Simulation summary

Crystal & Space group & Case & observed & Theory & Cell volume per atom [A^3/atom] \\
\hline
h-MgO & P63/mmc & -0.8% biaxial strain in the (11-20) plane & unstrained MgO (Fm-3m): volume = 9.35 Å³/atom (300 K, diffraction) & rigid-ion Morse (force field) & 11.2 \\
Pb$_{2}$BiTaO$_{6}$ & P4/mmm & - & - & DFT-r2SCAN & 15.3 \\
cubic gallium(III) arsenide & - & under uniaxial strain of -1% in the [111] direction & unstrained GaAs (F-43m): volume = 22.59 Å³/atom (diffraction) & DFT-r2SCAN & 22.8 \\
ordered W$_{0.125}$Mo$_{0.875}$N & Cm & -3% biaxial strain parallel to (010) & - & DFT-PBE & 9.8 \\
Ga$_{2}$AlAs$_{2}$Sb & I-4m2 & - & - & PBE+D3 & 25.3 \\
Sb$_{4}$As$_{3}$I$_{3}$ & C2/m & +2% biaxial strain parallel to (001) & - & DFT (LDA) & 29.7 \\
GaB$_{5}$N$_{5}$P & P3m1 & +1.2% biaxial strain parallel to (0001) & - & PET-OMat-S (machine-learned potential) & 7.9 \\
TiWO$_{4}$ & Cmmm & -2.4% biaxial strain parallel to (001) & - & DFT-PBE & 10.8 \\
ordered NiSi$_{0.25}$Ge$_{0.75}$ & Cm & under uniaxial strain of -1.6% in the [100] direction & - & PET-OMat-S (machine-learned potential) & 13.2 \\
4H-carborundum & - & 6 GPa & SiC (R3m) at ambient pressure: volume = 10.33 Å³/atom (diffraction) & PET-MAD-S 1.6 (machine-learned potential) & 10.1 \\
AlB5As6 & Amm2 & at 1 GPa & - & PBE+D3(BJ) & 18.0 \\
anticotunnite rubidium sulphide & - & - & Rb2S (Fm-3m): volume = 37.31 Å³/atom (diffraction) & RPBE & 39.6 \\
strontium tin oxide & Imma & - & SrSnO3 (Pnma): volume = 13.13 Å³/atom (diffraction) & PBEsol+D3(BJ) & 13.0 \\
Fe$_{2}$Co$_{2}$Pt$_{3}$ & I4mm & - & - & DFT-PBE & 13.4 \\
Hf2SeSH4 & P4/mmm & - & - & rev-vdW-DF2 & 18.4 \\
Ge3Si3N8 & Pm & +1.2% biaxial strain in the (100) plane & - & MACE-MPA-0 (machine-learned potential) & 11.8 \\